{"compound": "SrHfSb", "space_group": "#139", "method": "HSE06", "elastic constant C33 [GPa]": 47.84, "elastic constant C44 [GPa]": 32.47, "Poisson's ratio (Hill average)": 0.223, "longitudinal speed of sound in a polycrystal [km/s]": 3.428, "transverse speed of sound in a polycrystal [km/s]": 2.046, "elastic Debye temperature [K]": 218.3}
{"compound": "LuNbS4", "space_group": "#13", "method": "r2SCAN", "volume [Å³/atom]": 21.2}
{"compound": "Zn2Ge2Bi3As", "space_group": "#5", "method": "HSEsol+SOC", "density of states within about 0.2 eV of the Fermi level [states/eV per atom]": 0.048}
{"compound": "W2Ag", "space_group": "Fmmm", "method": "PET-OMAD-S (machine-learned potential)", "volume [Å³/atom]": 16.0}
{"compound": "FeNi3", "space_group": "#139", "method": "LDA", "net magnetic moment [μB/atom]": 1.09, "observed": "Fe0.25Ni0.75 (Pm-3m): saturation moment per atom 1.22 μB (single crystal, 300 K, atomically ordered, volume magnetization)"}
{"compound": "NaLiSrSiO4", "space_group": "#82", "method": "r2SCAN", "static dielectric constant": 9.4}
{"compound": "Sc3VP4", "space_group": "#156", "method": "r2SCAN", "density of states within about 0.2 eV of the Fermi level [states/eV per atom]": 0.322, "shear modulus (Hill average) [GPa]": 75.13, "Young's modulus (Hill average) [GPa]": 185.0, "elastic constant C11 [GPa]": 190.4, "elastic constant C12 [GPa]": 59.48, "elastic constant C13 [GPa]": 79.85}
{"compound": "CsMg4PAs2", "space_group": "P4/mmm", "method": "PBEsol", "hole mass (harmonic mean over directions) [m_e]": 1.049, "shear modulus (Hill average) [GPa]": 20.65, "Young's modulus (Hill average) [GPa]": 50.31, "elastic constant C11 [GPa]": 82.72, "elastic constant C12 [GPa]": 15.33}
{"compound": "rhombohedral LaAlO3", "system": "-1.5% equibiaxial strain in (0001)", "method": "PBEsol+D3(BJ)", "volume [Å³/atom]": 10.4, "observed": "unstrained LaAlO3 (R-3c): volume 11.05 Å³/atom (diffraction)"}
{"compound": "Ti2AuAg3", "space_group": "#99", "method": "PBEsol", "volume [Å³/atom]": 16.4}
{"compound": "Lu2Si2O7", "space_group": "#12", "system": "pressure: 8 GPa", "method": "r2SCAN", "lowest optical phonon at the zone centre (negative if imaginary) [cm⁻¹]": 88.71, "mean electronic relative permittivity": 3.134, "long-wavelength refractive index (mean over directions)": 1.770, "observed": "Lu2Si2O7 (C2/m): refractive index 1.74 (Ce-doped)"}
{"compound": "B19 TiPt", "space_group": "#51", "system": "uniaxial [001] strain of +4.5%", "method": "BLYP", "remark": "without LO-TO splitting", "highest zone-center phonon frequency [cm-1]": 225}
{"compound": "Ca3SbCl3", "space_group": "Pm-3m", "method": "GW (G₀W₀@HSE06)", "computed band gap [eV]": 4.05}
{"compound": "BaCaOSe", "space_group": "#186", "method": "BEEF-vdW", "elastic Debye temperature [K]": 228.3}
{"compound": "GaB2P3", "space_group": "P3m1", "system": "-0.8% biaxial strain in the (0001) plane", "method": "HSE06", "computed band gap [eV]": 0.55}
{"compound": "AgIn2AsTe2", "space_group": "I-4m2", "method": "PBEsol", "volume [Å³/atom]": 31.4}